Computed values

Crystal & Symmetry & Case & Method & Remark & Result & lab value \\
\hline
GaAl2AsSb2 & P3m1 & (11-20) surface, 8.6 Å film & r2SCAN & - & ionisation energy 5.1 eV & - \\
alpha-gallia & - & (0001) surface plane, 9.1-Å-thick slab & revTPSS & - & ionisation energy 6.9 eV & - \\
monoclinic HfZrTi$_2$O$_8$ & P2 & - & r2SCANh & - & calculated VBM–CBM gap 4.1 eV & - \\
orthorhombic HfNb$_3$N$_4$ & Imm2 & (100) surface plane, 6.0-Å-thick slab & PBE & - & average DOS within approximately ±0.2 eV of the Fermi level 0.585 states/eV per atom & - \\
rhombohedral GeBiTe$_2$ & R$\bar{3}$m & - & PET-OMAD-S (machine-learned potential) & - & E$_{form}$ -0.1 eV/atom & - \\
tetragonal Ti$_2$Pt$_2$SiGe & P$\bar{4}$m2 & - & PBEsol & doubtful & average ε$_∞$ 18.55; direction-averaged n(0) 4.306 & - \\
monoclinic Bi$_3$SbTe$_6$ & Cm & atomically thin sheet, layer count 1 & r2SCAN+D3(BJ) & doubtful & electron affinity χ 4.3 eV & - \\
trigonal GeSi$_4$C & P3m1 & (11$\bar{2}$0) surface plane, 3.6-Å-thick slab & PBEsol & - & electron affinity χ 4.4 eV & - \\
tetragonal SrSnP & P4/nmm & (100) surface plane, 4.3-Å-thick slab & LDA & - & calculated VBM–CBM gap 0.0 eV & bulk SrSnP (P4/nmm): band gap 0 eV (a metal, no gap) \\
triclinic SnSi$_2$S$_5$O & P1 & - & MACE-MPA-0 (machine-learned potential) & - & aggregate shear-wave velocity V$_S$ 2.390 km/s; Debye temperature from elastic wave velocities 277.5 K & - \\
trigonal AlBN$_2$ & P3m1 & (11$\bar{2}$0) surface plane, 8.6-Å-thick slab & HSEsol & - & ionisation energy 6.0 eV & - \\
B2 TiZn & Pm-3m & neutral Zn-on-Ti antisite, 32-atom cell, Ti-rich & MACE-MPA-0+D3(BJ) (machine-learned potential) & - & formation energy E$_f$ 0.8 eV & - \\